First-principles data

According to PBE, potassium rubidium nickel oxide (KRb3Ni2O4) (space group Amm2, #38) (biaxially strained by +2.4% in the (001) plane) has a magnetic moment of 0.4 μB per atom. At the LDA level, distorted inverse spinel lithium copper vanadate (-4.5% biaxial strain parallel to (010), zero out-of-plane strain) (remark: doubtful: it relaxed to a cell whose proportions differ from the given one's by over 8%) shows a magnetic moment of 0.1 μB per atom. In experiments on unstrained LiCuVO4 (Imma), the saturation moment per atom is 0.1643 μB (single crystal, in a saturating field, along c, 1.3 K, pulsed-field magnetisation). At the PBEsol level, FeCoNi intermetallic (space group Imm2, #44) (uniaxially strained by -1% along [100]) shows a magnetic moment of 1.6 μB per atom. In experiments on unstrained Fe0.3333Co0.3333Ni0.3333 (alloy, Fm-3m), the saturation moment per atom is 1.7 μB (5 K, SQUID magnetometry). According to WC, BaTi2Sb2S (space group P4/mmm, #123) has a magnetic moment of 0.3 μB per atom. At the r2SCAN level, FeRu intermetallic (space group Pm-3m, #221) (+2% biaxial strain parallel to (001), zero out-of-plane strain) shows a magnetic moment of 0.0 μB per atom. According to LDA+U, KCoO2 (space group Cmme) has a magnetic moment of 0.0 μB per atom. According to PBE, SrFe3Ni6As5 (space group P63/mmc) has a magnetic moment of 0.1 μB per atom. According to PBEsol, Fe3Sn intermetallic (space group P63/mmc, #194) (FM ordering) has a magnetic moment of 1.7 μB per atom. In the lab, Fe3Sn (P63/mmc) shows a saturation moment per atom of 1.7 μB (single crystal, 2 K, SQUID magnetometry). At the PBEsol level, manganese orthotellurate (space group R-3, #148) (biaxially strained by -0.75% in the (11-20) plane) (remark: not the ground state) shows a magnetic moment of 1.5 μB per atom. According to r2SCAN, iron niobium telluride (FeNbTe4) (space group P2/m, #10) has a magnetic moment of 0.4 μB per atom. At the rev-vdW-DF2 level, Cu3PbO4 (space group Cm) (on the lattice of Sn3PbO4) shows a magnetic moment of 0.0 μB per atom. At the r2SCAN level, Mn (space group Im-3m) (remark: not the ground state) shows a magnetic moment of 1.2 μB per atom. According to r2SCAN, lanthanum iron titanium oxide (La2FeTiO6) (space group Fm-3m, #225) has a magnetic moment of 0.4 μB per atom. According to r2SCAN, Mn2Co4GaPb intermetallic (space group R-3m, #166) has a magnetic moment of 1.2 μB per atom. At the LDA+U level, MnCl2 (space group Fm-3m) (remark: not the ground state) shows a magnetic moment of 1.7 μB per atom. According to optB88-vdW, γ-nickel has a magnetic moment of 0.6 μB per atom. When it is measured, the saturation moment per atom is 0.6 μB (fcc).